{"compound": "orthorhombic BeCu2PbSe4", "space_group": "Aem2, no. 39", "method": "MACE-MPA-0 (machine-learned potential)", "incompressibility [GPa]": 53}
{"compound": "tetragonal AgCoRu2", "space_group": "P4/mmm, no. 123", "method": "PET-OMat-S (machine-learned potential)", "incompressibility [GPa]": 180}
{"compound": "Cd5ZnS4Te2", "space_group": "P3m1", "method": "Stillinger-Weber (force field)", "incompressibility [GPa]": 62}
{"compound": "trigonal Bi2CaO6", "space_group": "P-31m, no. 162", "method": "DFT (PBEsol)", "incompressibility [GPa]": 87}
{"compound": "orthorhombic Co3NP", "space_group": "Cmcm, no. 63", "method": "r2SCAN meta-GGA", "incompressibility [GPa]": 266}
{"compound": "trigonal AgAl6CoCu2", "space_group": "P3m1, no. 156", "method": "PET-OMat-S (machine-learned potential)", "incompressibility [GPa]": 106}
{"compound": "hexagonal HfS4W", "space_group": "P-6m2, no. 187", "system": "on the lattice of WMoS4", "method": "rev-vdW-DF2", "incompressibility [GPa]": 73}
{"compound": "cubic Se4SiZn2", "space_group": "Fd-3m, no. 227", "system": "on the lattice of Ni2SiSe4", "method": "PET-OMat-S (machine-learned potential)", "incompressibility [GPa]": 105}
{"compound": "HfNbSi4C6", "space_group": "Cm", "method": "MACE-MPA-0 (machine-learned potential)", "incompressibility [GPa]": 157}
{"compound": "tetragonal MnRh2Y", "space_group": "P4/mmm, no. 123", "method": "PET-OMat-S (machine-learned potential)", "incompressibility [GPa]": 120}
{"compound": "hexagonal AgAlY", "space_group": "P6_3/mmc, no. 194", "method": "PET-OMat-S (machine-learned potential)", "incompressibility [GPa]": 71}
{"compound": "tetragonal CaO3Zn2", "space_group": "I-4m2, no. 119", "method": "rigid-ion Morse (force field)", "incompressibility [GPa]": 120}
{"compound": "tetragonal Re7V", "space_group": "P4/mmm, no. 123", "method": "HSE06 hybrid DFT", "incompressibility [GPa]": 380}
{"compound": "HfNi6Ge6", "space_group": "P6/mmm", "method": "HSE06 hybrid DFT", "incompressibility [GPa]": 168}
{"compound": "ZrNb5Ir2", "space_group": "P-4m2", "method": "SevenNet-l3i5 (machine-learned potential)", "incompressibility [GPa]": 201}
{"compound": "hexagonal Al4MgSr", "space_group": "P6/mmm, no. 191", "system": "on the lattice of SrMgGa4", "method": "DFT (PBEsol)", "incompressibility [GPa]": 64}
{"compound": "TiMnRhGe", "space_group": "F-43m", "method": "BLYP", "incompressibility [GPa]": 160}
{"compound": "Mg2Al", "space_group": "P21/m", "method": "r2SCAN meta-GGA", "incompressibility [GPa]": 49}
{"compound": "orthorhombic Ni7Pd5", "space_group": "Cmmm, no. 65", "method": "DFT (PBEsol)", "incompressibility [GPa]": 212}
{"compound": "Ir6InAl", "space_group": "P4/mmm", "method": "MACE-MPA-0 (machine-learned potential)", "incompressibility [GPa]": 265}
{"compound": "monoclinic Bi2IS4Sc", "space_group": "C2/m, no. 12", "method": "PET-MAD-S 1.6 (machine-learned potential)", "incompressibility [GPa]": 33}
{"compound": "monoclinic AlCl6Y", "space_group": "C2, no. 5", "method": "PET-OMat-S+D3(BJ) (machine-learned potential)", "incompressibility [GPa]": 16}
{"compound": "alpha-PbO2-type GeO2", "space_group": "Pbcn, no. 60", "lab value": "bulk modulus 256 GPa (powder, diamond-anvil X-ray diffraction)", "method": "HSE06 hybrid DFT", "incompressibility [GPa]": 267}
{"compound": "trigonal PtSe6Sn2", "space_group": "P-3m1, no. 164", "system": "on the lattice of Sn2PtS6", "method": "rev-vdW-DF2", "incompressibility [GPa]": 78}
{"compound": "CBrN", "space_group": "R3m", "system": "on the lattice of CIN", "method": "HSE06+D3", "incompressibility [GPa]": 2}
{"compound": "NiCu5", "space_group": "Cmmm", "system": "at 5 GPa", "method": "SevenNet-l3i5 (machine-learned potential)", "incompressibility [GPa]": 188}
{"compound": "orthorhombic CoReTi4", "space_group": "Cmmm, no. 65", "method": "MACE-MPA-0 (machine-learned potential)", "incompressibility [GPa]": 155}
{"compound": "cubic P2Pd", "space_group": "Pa-3, no. 205", "method": "r2SCAN meta-GGA", "incompressibility [GPa]": 154}
{"compound": "tetragonal Cu2HgSe4Si", "space_group": "I-42m, no. 121", "method": "vdW-DF2", "incompressibility [GPa]": 45}
{"compound": "InGaBi2", "space_group": "C2/m", "method": "PET-MAD-S 1.6 (machine-learned potential)", "incompressibility [GPa]": 37}
{"compound": "tetragonal RuSi2", "space_group": "P4/mmm, no. 123", "method": "DFT (PBEsol)", "incompressibility [GPa]": 189}
{"compound": "tetragonal AgAl6Sn", "space_group": "P4/mmm, no. 123", "method": "PET-MAD-S 1.6 (machine-learned potential)", "incompressibility [GPa]": 82}